First-principles data

## ordered In₀.₂Ga₀.₈As (space group Cm), (010) face, film thickness 6.1 Å
HSE12s results
ionisation energy: 5.47 eV

## Y₄Zr₃O₁₂ (space group R3̄), (0001) face, film thickness 8.8 Å
r2SCAN meta-GGA results
ionisation energy: 6.96 eV

## BaMgO₂ (space group Pnma), (010) face, film thickness 8.7 Å
BEEF-vdW results
ionisation energy: 3.95 eV

## Sb₂Se₃ (space group P2₁/m), (010) face, film thickness 8.0 Å
DFT (PBEsol) results
ionisation energy: 5.03 eV
measured: Sb2Se3 (orthorhombic, Pbnm setting, Pnma): ionisation energy = 5.13 eV ((100) face, XPS valence band edge and secondary electron cut-off)

## ordered InP₀.₄As₀.₆ (space group C2), (100) face, film thickness 4.7 Å
HISS results
ionisation energy: 5.11 eV

## RbBrF₂ (space group R3̄m), (112̄0) face, film thickness 9.1 Å
DFT (PBEsol) results
ionisation energy: 6.09 eV

## Mg2ZnS2Se (space group Cmc21), (110) surface, 12.0 Å film
DFT (PBEsol) results
ionisation energy: 6.41 eV

## ordered InP₀.₅Sb₀.₅ (space group Cm), (010) face, film thickness 10.9 Å
r2SCAN meta-GGA results
ionisation energy: 5.03 eV

## Pb₂CdSnTe₄ (space group P4mm), (110) face, film thickness 9.5 Å
r2SCAN meta-GGA results
ionisation energy: 4.30 eV

## ordered GeS₀.₄Se₀.₂Te₀.₄ (space group Cm), (010) face, film thickness 7.9 Å
HISS results
ionisation energy: 5.18 eV

## LiSnBr₃ (space group Cmc2₁), 2D form, number of layers: 2
r2SCAN+rVV10 results
ionisation energy: 6.60 eV

## PdTeI₂ (space group P2₁/m), 2D form, number of layers: 2
TM results
ionisation energy: 5.54 eV

## CaHgO₂ (space group P6₃/mmc), (112̄0) face, film thickness 3.6 Å
r2SCAN+D3(BJ)-ATM results
ionisation energy: 5.64 eV

## USeO₅ (space group P2₁/m), 2D form, number of layers: 2
r2SCAN+D3(BJ) results
ionisation energy: 7.35 eV

## Pb₂CGe (space group R3m), (112̄0) face, film thickness 4.0 Å
r2SCAN meta-GGA results
remark: doubtful: the cells may differ in a second way, such as a distortion that only some of them made, so their differences needn't come from the stated change
ionisation energy: 4.58 eV

## YAgS₂, thin (001)-oriented layer, approximately 12 Å thick, indexed in the ordered unit cell, with Se on the outermost S sites
HISS results
ionisation energy: 6.53 eV

## Cu₂CdIn₂Se₅ (space group Cm), (010) face, film thickness 8.3 Å
DFT (PBEsol) results
ionisation energy: 4.96 eV

## CrSeBr, 2D form
HSE06 hybrid DFT results
ionisation energy: 6.61 eV

## ordered InTe₀.₅S₀.₅ (space group R3m), 2D form, number of layers: 2
TASK results
remark: doubtful
ionisation energy: 5.98 eV

## ZrS₂Br₂, neutral S-on-Br antisite defect (S_Br) in a sheet, 30-atom supercell
r2SCAN meta-GGA results
remark: doubtful
ionisation energy: 6.35 eV

## CdGePAs (space group Cc), (010) surface, 16.5 Å film
HSE06 hybrid DFT results
ionisation energy: 5.55 eV

## zircon-type ScAsO4 (space group I41/amd), (110) surface, 9.5 Å film
SCAN results
ionisation energy: 8.25 eV

## Cs₂Zn₂STe₂ (space group C2/m), (010) face, film thickness 11.0 Å
DFT (PBEsol) results
ionisation energy: 4.48 eV

## SnTeS₄, neutral Te-on-S antisite defect (Te_S) (next to 1 Sn and 2 Te) in a sheet, 36-atom supercell
DFT (PBEsol) results
remark: doubtful
ionisation energy: 5.89 eV